DFT results

CsCl-type rubidium iodide (Pm-3m, no. 221) by PBE → density 3.906 g/cm³, mean distance to the nearest neighbour 3.885 Å, lattice constant a 4.486 Å, mean distance from the Rb site to its 8 nearest neighbours 3.885 Å [lab value: RbI (cubic, Fm-3m): density 3.55 g/cm³ (298 K)]
Ba2SnTiO6 (Fm-3m, no. 225), +2% (001) biaxial strain, out-of-plane dimension fixed by PBE0 → theoretical band gap 4.5 eV
PdNiGe2 (Pmc21), -0.75% uniaxial strain along [010] by PBEsol → density of states within about 0.2 eV of the Fermi level 0.255 states/eV per atom, energy relative to the unstrained cell 0.407 meV/atom, uniaxial stress, positive in tension -0.899 GPa
MnFeCo2 (P4mm, no. 99), +1% uniaxial deformation along [100] by MEAM (force field) → energy relative to the unstrained cell 0.575 meV/atom, uniaxial stress, positive in tension 1.585 GPa
ordered InP0.5As0.5 (P-4m2, no. 115) by PBEsol+D3(BJ)+SOC (remark: doubtful: the gap is so narrow that the bands may be crossed or inverted) → theoretical band gap 0.1 eV
La2YLuO6 (Cm, no. 8) by SevenNet-l3i5 (machine-learned potential) → volume 15 Å³/atom
strontium disilicide (I4/mmm, no. 139) by MACE-MPA-0 (machine-learned potential) → lowest optical phonon at the zone centre (negative if imaginary) 173.5 cm⁻¹
TaVCSn (Pmm2, no. 25), pressure: 10 GPa by PBE → density of states within about 0.2 eV of the Fermi level 0.537 states/eV per atom
MoV3O8 (C2/m, no. 12) by MS2 → density of states within about 0.4 eV of the Fermi level 0.329 states/eV per atom, spin polarisation near the Fermi level 91.51 %, largest spin moment on one atom 1.523 μB
V6FeAu (Pm-3, no. 200), at the lattice parameters of V6FeNi by PBEsol → density of states within about 0.2 eV of the Fermi level 0.905 states/eV per atom
hexagonal InGaO3 by HSE06@PBE → theoretical band gap 3.4 eV [lab value: InGaO3 (β-Ga2O3 type, C2/m): band gap 3.3 eV (approximate)]
In2GeGa2Te5 (R3m, no. 160) by PET-OMat-S (machine-learned potential) → formation energy -0.2 eV/atom
HfNb2C2Si (P3m1, no. 156) by PBE → density of states within about 0.2 eV of the Fermi level 0.437 states/eV per atom
LiTl2InF6 (Fm-3m), -1% uniaxial strain along [001] by PBE → volume 16 Å³/atom
cubic Heusler Mn3Ge (Fm-3m) by r2SCAN (remark: doubtful) → formation energy 0.0 eV/atom
SnMoS2Se2 (Cm, no. 8) by PBE → density of states within about 0.2 eV of the Fermi level 0.356 states/eV per atom
Ba2FeNbO6 (P4/mmm) by PBEsol → magnetic moment 0.4 μB/atom
TiWSi4 (F222, no. 22) by optB86b-vdW → formation energy -0.4 eV/atom
Na2ZnPbO4 (I-4m2, no. 119), pressure: 3 GPa by MACE-MPA-0 (machine-learned potential) → volume 12 Å³/atom
AsAlO3 (R3m), at 3 GPa by PBEsol+D3(BJ) → theoretical band gap 3.5 eV
Sr3Mn2O8 (R-3m, no. 166) by PBEsol+U → hole mass (harmonic mean over directions) 1.823 m_e, largest spin moment on one atom 1.868 μB
HfSn2GeO8 (Cmm2) by MACE-MPA-0 (machine-learned potential) (remark: without LO-TO splitting) → highest zone-center phonon 750 cm-1
ordered PbS0.5Te0.25Se0.25 (Pm, no. 6) by HSE06 → theoretical smallest direct gap 1.062 eV
K2Na2OI2 (I4/mmm, no. 139), pressure: 4 GPa by PBEsol → volume 26 Å³/atom
cubic titanium monocarbide, under biaxial strain of +3% in the (111) plane by PBE → volume 11 Å³/atom [lab value: unstrained TiC (Fm-3m): volume 10.13 Å³/atom (diffraction)]
ordered Sc0.5Al0.5N (P4/mmm, no. 123), +4.5% shear, axes [100] and [001] by optB86b-vdW → electron effective mass 0.23 m_e
WSeTe, 2D sheet, +0.75% uniaxial strain along the shortest lattice vector by PBEsol → lowest optical phonon at the zone centre (negative if imaginary) 139.4 cm⁻¹
ordered Mg0.25Cd0.375Zn0.375O (P3m1, no. 156), under biaxial strain of -1.2% in the (11-20) plane by SevenNet-0 (machine-learned potential) → volume 14 Å³/atom
GeBi4Te7 (P-3m1, no. 164) by rev-vdW-DF2 → lattice constant a 4.390 Å, lattice constant c 23.98 Å, density 7.476 g/cm³, mean distance to the nearest neighbour 3.083 Å, shortest distance from Ge to its first shell of neighbours 3.025 Å, longest distance from Ge to its first shell of neighbours 3.025 Å [lab value: a = 4.36, c = 23.92 Å (powder XRD), density 7.638 g/cm³ (trigonal, from X-ray cell)]
ruthenium diboride (Pmmn, no. 59) by optB88-vdW (remark: without LO-TO splitting) → highest zone-center phonon 797 cm-1
SbAlP2 (R3m, no. 160) by SCAN (remark: doubtful: it includes the strain energy of another functional's geometry) → formation energy -0.1 eV/atom
MgO (R-3m), +1% biaxial strain in the (0001) plane by PBEsol → volume 10 Å³/atom [lab value: unstrained MgO (Fm-3m): volume 9.35 Å³/atom (300 K, diffraction)]